DFT results

K₃Ca₂SbO₆ in C2/m was studied in G0W0 from r²SCAN, where its calculated band gap by G0W0 equals 5.46 eV.
Within r2SCAN, Ca10AlTi8TaSi10O50 in P-1 is found to have a bulk modulus of 134 GPa.
ThNi2Ge2 in I4/mmm was studied in r2SCAN, where its density equals 9.80 g/cm³, its energy above competing phases equals 21 meV/atom, its cohesive energy equals 5.32 eV/atom and its states at Fermi level equals 0.50 per eV per atom.
Within a calculation of Ce³⁺'s light (r²SCAN+U ΔSCF and a learned potential's force constants), Ca₆HfO₈ in Fm3̄m is found to have a width of each of Ce³⁺'s two emission bands at 300 K of 228 meV.
Within r2SCAN, Pt4AlSi3 in Pm is found to have a net moment of 0.00 μB/atom.
Experimentally, Sr2SnO4 (Cmce) has an optical gap of 4.6 eV (roughly, at an unstated temperature, by optical absorption). distrontium stannate in P4₂/ncm was studied in HSE06, where its calculated band gap equals 4.57 eV.
the (010) MgBe₂Te₃ surface in Cmc2₁ was studied in r2SCAN, where its surface energy equals 0.35 J/m2.
Within the study of a defect in DD-RSH-CAM (with r²SCAN+rVV10's lattice and size correction), interstitial As in monoclinic arsenic(III) selenide is found to have a defect's deepest level by DD-RSH-CAM, from the nearer band edge of 0.54 eV.
The (10-10) surface of Ta3SiC2 in P63/mmc was studied in r2SCAN, where its work function equals 3.88 eV.
As measured, BaSnO3 (Pm-3m) has a smallest direct gap of 3.5 eV (cubic perovskite, approximate) and a band gap of 3.0 eV (perovskite, approximate). cubic barium tin oxide in Pm3̄m was studied in HSE06, where its calculated least direct gap equals 2.95 eV and its calculated band gap with spin-orbit coupling equals 2.51 eV.
Ca₂Pt₃Si in R3̄m was studied in r2SCAN, where its shear modulus equals 56 GPa and its Young's modulus equals 147 GPa.
the (111̄) Ba₂LaBiO₆ surface in C2/m was studied in r²SCAN+rVV10, where its surface energy equals 1.05 J/m2.